DFT results

At the r2SCAN+SOC level, tetragonal TaV2Mo5 (I4/mmm) shows a density of states within about 0.2 eV of the Fermi energy of 0.527 states/eV per atom. At the SevenNet-l3i5 (machine-learned potential) level, wurtzite CdTe (P63mc) (under biaxial strain of +2% in the (11-20) plane) shows a cell volume per atom of 37.1 Å³/atom. Experimentally, unstrained CdTe (F-43m) has a volume of 34.01 Å³/atom (diffraction). At the PBEsol level, orthorhombic Ta4ZrNbW2Co4 (Amm2) (ε_biax = +1.5% in the (001) plane, all other strains zero) shows a density of states within about 0.4 eV of the Fermi energy of 0.970 states/eV per atom, an E(ε) − E(0) of 10.45 meV per atom and a half-trace of the in-plane stress tensor (compression negative) of 7.132 GPa. At the r²SCAN level, L12 MnPt3 (under biaxial strain of +1.6% in the (110) plane) shows a density of states within about 0.2 eV of the Fermi energy of 0.726 states/eV per atom, a Fermi-surface average of vF of 4.660 10⁵ m/s, a spin polarization around the Fermi energy of 18.79 %, a largest atomic spin magnetic moment of 4.154 μ_B, an E(ε) − E(0) of 9.185 meV per atom and a half-trace of the in-plane stress tensor (compression negative) of 5.989 GPa. Measurements on unstrained MnPt3 (Cu3Au type, Pm-3m) find an ordered moment of 3.6 μB (for Mn, 77 K, atomically ordered). According to r2SCAN+D3(BJ), triclinic MgBiSbF12 (P1) (under biaxial strain of +1.5% in the (001) plane) has a calculated lowest direct band-gap energy E_dir of 3.558 eV. According to HSE06, anti-Ruddlesden-Popper Sr4Sb2O (I4/mmm) has a calculated electronic band gap of 1.56 eV. At the LDA level, tetragonal B2CSe (I-42d) (remark: without LO-TO splitting) shows a highest-frequency Γ mode without LO–TO splitting of 996 1/cm. According to PBEsol, tetragonal CuAuZnPbSe4 (I-4) (cell parameters taken from CuAuZnGeSe4) has a density of states within about 0.2 eV of the Fermi energy of 0.288 states/eV per atom. At the GLLB-SC level, trigonal MgZn2Se3 (P3m1) shows a calculated lowest direct band-gap energy E_dir of 2.724 eV. According to r2SCAN+D3(BJ), Zr3Te5Se (R3) has a density of states within about 0.2 eV of the Fermi energy of 0.172 states/eV per atom. At the r²SCAN level, cubic Li3PTe4 (P-43m) shows a cell volume per atom of 39.4 Å³/atom. At the r²SCAN level, orthorhombic Pd4Pt2Ge3 (Amm2) shows an average distance from Pd to its 10 nearest neighbors of 2.786 Å.